Within HSE06, chalcopyrite BeGeP₂ is found to have a theoretical least direct gap of 1.92 eV.

Within HSE06, CaSrI₄ in P2/m is found to have a theoretical least direct gap of 4.55 eV.

Ag₄TeSe₅ in P1 was studied in r²SCAN+rVV10, where its theoretical least direct gap equals 0.71 eV.

PbBaI₄ in C2/m was studied in HSE06+D3, where its theoretical least direct gap equals 3.48 eV, its theoretical band gap with spin-orbit coupling equals 2.70 eV, its density equals 5.33 g/cm³ and its energy above competing phases equals 69 meV/atom.

Within HSE06, ZrK₂Ge₂O₇ in C2/c is found to have a theoretical least direct gap of 5.97 eV.

Within HSE06, CaBa₂SeO₆ in Fm3̄m is found to have a theoretical least direct gap of 4.26 eV and a theoretical band gap with spin-orbit coupling of 4.26 eV.

Within r2SCAN, monoclinic ZrO₂ (no spin) is found to have a theoretical least direct gap of 4.20 eV. In the lab, ZrO2 (monoclinic, P21/c) shows a smallest direct gap of 5.3 eV (electron energy loss spectroscopy).

Ga₃SbTe₃ in Cm was studied in HSE06, where its theoretical least direct gap equals 0.75 eV.

Within HSE06, CaGeN₂ in Pbca is found to have a theoretical least direct gap of 4.01 eV, a density of 4.39 g/cm³ and an energy above competing phases of 18 meV/atom.

Sb₂AsSe₂ in C2/m was studied in HSE06, where its theoretical least direct gap equals 0.64 eV and its theoretical band gap with spin-orbit coupling equals 0.43 eV.

Sr₂H₃I in P3̄m1 was studied in HSE06, where its theoretical least direct gap equals 3.61 eV and its theoretical band gap with spin-orbit coupling equals 3.02 eV.

Ag4TeS5 in P1 was studied in HSE06, where its theoretical least direct gap equals 0.66 eV.

N₂H₈PtCl₆ in Fm3̄m was studied in HSE06, where its theoretical least direct gap equals 3.02 eV and its theoretical band gap with spin-orbit coupling equals 2.91 eV.

Ga₂CuAsTe₂ in I4̄m2 was studied in HSE06+D3, where its theoretical least direct gap equals 1.11 eV, its theoretical band gap with spin-orbit coupling equals 0.91 eV, its density equals 5.95 g/cm³ and its energy above competing phases equals 17 meV/atom.

Within HSEsol, Sr2Zr7O16 in R-3 is found to have a theoretical least direct gap of 5.88 eV, a theoretical band gap with spin-orbit coupling of 5.70 eV, a density of 5.74 g/cm³ and an energy above competing phases of -8 meV/atom.

Within HSE06, Ag4Hg3Sn2Se9 in P1 is found to have a theoretical least direct gap of 0.62 eV and a theoretical band gap with spin-orbit coupling of 0.54 eV.

Within HSE06, Cu2BeSnTe4 in Pmn21 is found to have a theoretical least direct gap of 0.61 eV and a theoretical band gap with spin-orbit coupling of 0.24 eV.

Ba4Ta2O9 in P-6 was studied in HSE06, where its theoretical least direct gap equals 5.19 eV, its density equals 6.72 g/cm³ and its energy above competing phases equals 19 meV/atom.

stillwellite-type BaBAsO₅ was studied in r2SCAN, where its theoretical least direct gap equals 4.50 eV.

AlGa₃N₄ in Cm was studied in r²SCANh, where its theoretical least direct gap equals 3.68 eV, its theoretical band gap with spin-orbit coupling equals 3.68 eV, its density equals 5.49 g/cm³ and its energy above competing phases equals 4 meV/atom. Measurements on Al0.25Ga0.75N (alloy, amorphous) find an optical gap of 4.1 eV (film, from transmission cutoff near 300 nm, UV-visible transmission). Measurements on AlGa3N4 (alloy, P63mc) find a band gap of 3.95 eV (film, 106 nm, 300 K, spectroscopic ellipsometry).

Within HSE06, WBi₆O₁₂ in R3̄ is found to have a theoretical least direct gap of 3.67 eV and a theoretical band gap with spin-orbit coupling of 2.82 eV.

Mg4ZnO5 in Cmc21 was studied in HSE06, where its theoretical least direct gap equals 4.54 eV, its density equals 3.41 g/cm³ and its energy above competing phases equals 72 meV/atom.

Within HSE06, CdBi₄Te₇ in P3̄m1 is found to have a theoretical least direct gap of 0.95 eV and a theoretical band gap with spin-orbit coupling of 0.07 eV.

GaInAg₂Se₄ in I4̄ was studied in HSE06, where its theoretical least direct gap equals 1.18 eV, its theoretical band gap with spin-orbit coupling equals 1.11 eV, its density equals 5.58 g/cm³ and its energy above competing phases equals 1 meV/atom. In experiments on AgGa0.5In0.5Se2 (alloy, I-42d), the band gap is 1.4 eV (optical transmission edge).

Ba2CoZr3F20 in P1 was studied in PBE0, where its theoretical least direct gap equals 3.75 eV, its density equals 4.14 g/cm³ and its energy above competing phases equals 46 meV/atom.

Ga₂Te₃ in Cc was studied in HSE06, where its theoretical least direct gap equals 1.58 eV.

SbAsSe₃ in P2₁/c was studied in HSE06, where its theoretical least direct gap equals 1.98 eV.

Within HSE06, Ga₅CuS₈ in F4̄3m is found to have a theoretical least direct gap of 1.48 eV.

Within HSE06, K4CdAs2 in R-3m is found to have a theoretical least direct gap of 1.33 eV.

MgBaO₂ in P3₁21 was studied in HSE06, where its theoretical least direct gap equals 4.82 eV and its theoretical band gap with spin-orbit coupling equals 4.70 eV.

IrNiCl₆ in C2 was studied in HSE06, where its theoretical least direct gap equals 0.71 eV.

Within HSE06, InAg₂BS₄ in I4̄ is found to have a theoretical least direct gap of 2.43 eV and a theoretical band gap with spin-orbit coupling of 2.18 eV.